* Mg1 S3 Y2 (I4/mmm), (110)-oriented surface, 10.7 Å thick layer: DFT (LDA) calculated band gap 0.00 eV
* Cr1 Nb5 (Cmmm): DFT (LDA) near-Fermi-level density of states (DOS, window half-width ≈ 0.4 eV) 1.270 states/eV per atom
* Ag1 Cd2 Ga1 Se4 (Cm), (010)-oriented surface, 6.3 Å thick layer: DFT-PBEsol calculated band gap 1.18 eV; vs lab value: bulk Ag1 Cd2 Ga1 Se4 (Pmn21): band gap = 1.7 eV (293 K, optical absorption edge)
* ordered In₀.₅Al₀.₅BN₂ (Pm), neutral boron vacancy (site 1 of 2), cell size N_atoms = 32: PBE0 calculated largest eigenvalue gap in the neighborhood of the Fermi level 1.859 eV, total spin moment ms of the cell 3 μB, largest on-site spin moment 0.545 μB
* Au4 In2 Sb1 Sn1 (I4/mmm), (100)-oriented surface, 5.6 Å thick layer: DFT-PBEsol surface energy γ 0.50 J/m²
* Pt9NiSi5 (I-4m2), neutral H interstitial, 30-atom cell, from the pure elements: DFT-r2SCAN (remark: doubtful) ΔEf 1.34 eV
* ordered Ta₀.₅Nb₀.₅Mo₃ (P4/mmm), chromium substituting for niobium, 1 out of 4: DFT-PBEsol near-Fermi-level density of states (DOS, window half-width ≈ 0.4 eV) 0.522 states/eV per atom
* Br4 Hg1 In1 Pb1 Tl1 (Cm): DD-r2SCANH calculated band gap 2.37 eV
* In1 Nb6 Ru1 (Pm-3), neutral antisite niobium on the ruthenium sublattice, cell size N_atoms = 32: LAK near-Fermi-level density of states (DOS, window half-width ≈ 0.4 eV) 0.662 states/eV per atom
* Y5SbBi4 (I4/m), (110) surface, 13.9 Å film: OFR2 near-Fermi-level density of states (DOS, window half-width ≈ 0.2 eV) 0.099 states/eV per atom
* Pb1 S1 Se1 Sn1 (R3m), (11-20)-oriented surface, 10.5 Å thick layer: DFT-HSE06 (remark: doubtful: the cells may differ in a second way, such as a distortion that only some of them made, so their differences needn't come from the stated change) surface energy γ 0.28 J/m²
* CsNa2F3 (Immm): DFT-r2SCAN mean atomic volume 17.3 A^3/atom
* hexagonal La2O3 (P-3m1), (10-11) surface, 8.9 Å film: SevenNet-0 (machine-learned potential) surface energy γ 0.82 J/m²
* delafossite PtCoO₂, gold substituting for cobalt, 1 out of 7: DFT-r2SCAN substitution energy E_sub 6.09 eV
* Co1 Pt1 Ti1 W1 (Pmmm), neutral titanium vacancy, cell size N_atoms = 32: DFT-r2SCAN near-Fermi-level density of states (DOS, window half-width ≈ 0.4 eV) 0.880 states/eV per atom
* WMoS3Se (P-1): optPBE-vdW calculated largest eigenvalue gap in the neighborhood of the Fermi level 0.922 eV, calculated HOMO-LUMO gap 0.922 eV